Os (P63/mmc): calculated and measured properties

Electron-phonon coupling: calculated: DFT-PBEsol 0.412; PBEsol + spin-orbit coupling 0.4; DFT-r2SCAN 0.438 | lab: 0.39 (empirical, from tunnelling, Tc and specific heat); 0.382 (by McMillan's formula, from measured Tc and Debye temperature, Coulomb pseudopotential 0.122, McMillan equation); 0.4
Superconducting temperature: calculated: PBEsol + spin-orbit coupling, by Allen and Dynes formula 0.47 K; r²SCAN, by McMillan's formula 0.77 K; r²SCAN, by Allen and Dynes formula 0.78 K; PBEsol + spin-orbit coupling 0.42 K; DFT-r2SCAN 0.7 K; PBEsol + spin-orbit coupling, by McMillan's formula 0.47 K | lab: 0.66 K (hexagonal); 0.65 K (hexagonal); 0.7 K; 0.655 K (hcp)
Density: calculated: DFT-PBE 22.13 g/cm³; DFT-PBEsol 22.72 g/cm³; DFT-r2SCAN 22.54 g/cm³; r²SCAN+rVV10 22.7 g/cm³ | lab: 22.61 g/cm³ (wrought metal)